Simulation summary

Calculations on KMnTe2 in I-4m2 with r²SCAN (remark: doubtful: it relaxed to a cell whose proportions differ from the given one's by over 8%) yield an atomic volume of 33.7 Å³/atom.
With r²SCAN, we obtain for TiZn$_2$Ga in P4/mmm, no. 123 (with the lattice vectors of VZn$_2$Ga) an electronic density of states near the Fermi level (within about 0.2 eV) of 0.326 states/eV per atom, an average Fermi velocity of 5.761 10⁵ m/s, a free-carrier plasma energy averaged over all directions of 4.918 eV, a ħω_p,ab of 5.120 eV, a Drude ħω_p (c-axis component) of 4.485 eV and a directionally averaged resistivity–mean free path product of 14.00 10⁻¹⁶ Ω m².
With GW (G₀W₀@PBE), we obtain for caesium iodate in R3m, no. 160 a theoretical minimum direct energy gap of 5.034 eV. Measurements on it find a band gap of 4.2 eV (powder).
With HSE, we obtain for Hf$_2$InS in R3m, no. 160 (with the lattice vectors of Ti$_2$InS) a theoretical electronic band gap of 0.00 eV.
With MACE-MPA-0 (machine-learned potential), we obtain for AgNi4Sn in F-43m (remark: without LO-TO splitting) an ω$_{max}$(Γ) of 305 cm^-1.
Calculations on HgZn$_7$Se$_8$ in P3m1, no. 156 with GGA-PBEsol yield a θ$_D$^el of 247.9 K.
Calculations on NaAgH$_3$ in I4/mmm, no. 139 with HSE yield an electronic density of states near the Fermi level (within about 0.2 eV) of 0.069 states/eV per atom, a G$_H$ of 19.88 GPa, an aggregate Young's modulus Y (VRH) of 50.89 GPa, a C11 of 86.70 GPa, a C12 of 39.93 GPa and a C13 of 14.39 GPa.
With r²SCAN, we obtain for Pb$_5$C$_4$Ge in I$\bar{4}$m2, no. 119 ((001)-plane biaxial strain: -0.5%) an a of 3.825 Å, a lattice constant c of 28.79 Å, a ρ$_{calc}$ of 9.121 g/cc, a mean NN distance of 2.356 Å, a shortest bond length from C to its first coordination sphere of 2.312 Å and a longest center-to-vertex distance in the C coordination polyhedron of 2.336 Å.
With r2SCAN+rVV10, we obtain for TaRhAgCu in F$\bar{4}$3m, no. 216 an electronic density of states near the Fermi level (within about 0.2 eV) of 0.877 states/eV per atom and an average Fermi velocity of 2.886 10⁵ m/s.
Calculations on SiGeC$_3$ in Cm, no. 8 with GGA-PBEsol yield a CBM effective mass of 0.67 m₀.
With r²SCAN, we obtain for Sr2Co2OSe2F2 in I4/mmm (at 12 GPa) (remark: without LO-TO splitting) an ω$_{max}$(Γ) of 474 cm^-1.
Calculations on ZrPtNi$_4$ in F$\bar{4}$3m, no. 216 (at p = 2.5 GPa) with HSE12s yield an electronic density of states near the Fermi level (within about 0.2 eV) of 0.557 states/eV per atom.
With HSE, we obtain for BeMn$_3$S$_4$ in Cm, no. 8 a net spin moment of 0.00 Bohr magnetons per atom.
With GGA-PBEsol, we obtain for Zr$_5$VAu$_2$ in P$\bar{4}$m2, no. 115 (remark: not the ground state) a net spin moment of 0.08 Bohr magnetons per atom.
With HSE, we obtain for BaSr2Y in P4/mmm (remark: without LO-TO splitting) an ω$_{max}$(Γ) of 118 cm^-1.
With r²SCAN, we obtain for MgZn2O3 in P3m1 (+4.5% biaxial strain in the (0001) plane, other dimensions held) an E(ε) − E(0) of 45.60 meV per atom and an average in-plane normal stress (+ tensile, − compressive) of 12.59 GPa.
With r²SCAN, we obtain for MgBi$_2$O$_6$ in P4$_2$/mnm, no. 136 ((001)-plane biaxial strain: -0.5%) an E(ε) − E(0) of 0.452 meV per atom and an average in-plane normal stress (+ tensile, − compressive) of -1.136 GPa.
With GGA-PBEsol, we obtain for MgSiO3 post-perovskite in Cmcm (-1% uniaxial strain along [010]) a total (electronic + ionic) dielectric constant of 14.0. Measurements on unstrained MgSiO3 (phase not stated) find a static permittivity of 6 (ceramic, at 1 MHz).
Calculations on CaMgSeS in Amm2, no. 38 (-3.6% axial strain in the [010] direction) with HSE06+BSE yield a binding energy E$_b$ of the lowest-energy direct exciton of 0.458 eV and a refractive index at 589 nm including excitonic effects of 2.446.
With GGA-PBEsol, we obtain for BNbO$_4$ in F$\bar{4}$3m, no. 216 a lowest Γ-point phonon frequency excluding acoustic modes (imaginary reported as negative) of 36.23 cm^-1, a one-third of the trace of the high-frequency dielectric tensor of 2.833, an orientationally averaged refractive index in the long-wavelength limit of 1.683 and a birefringence Δn (n$_e$ − n$_o$) of 0.000.
With vdW-DF, we obtain for Ca$_2$ZrFeO$_6$ in Fm$\bar{3}$m, no. 225 (with the lattice vectors of Ba$_2$ZrFeO$_6$) a net spin moment of 0.31 Bohr magnetons per atom.
Calculations on Cu$_2$ZrP$_2$ in P$\bar{3}$m1, no. 164 (+4.5% axial strain in the [0001] direction) with HSE yield a lowest Γ-point phonon frequency excluding acoustic modes (imaginary reported as negative) of 109.8 cm^-1.
Calculations on SnPb$_2$S$_2$I$_2$ in C2/m, no. 12 with HSE yield a theoretical electronic band gap of 1.48 eV.
Calculations on Au$_4$Al in Cmmm, no. 65 with GGA-PBEsol yield an electronic density of states near the Fermi level (within about 0.2 eV) of 0.294 states/eV per atom, a free-carrier plasma energy averaged over all directions of 7.412 eV and a directionally averaged resistivity–mean free path product of 10.39 10⁻¹⁶ Ω m².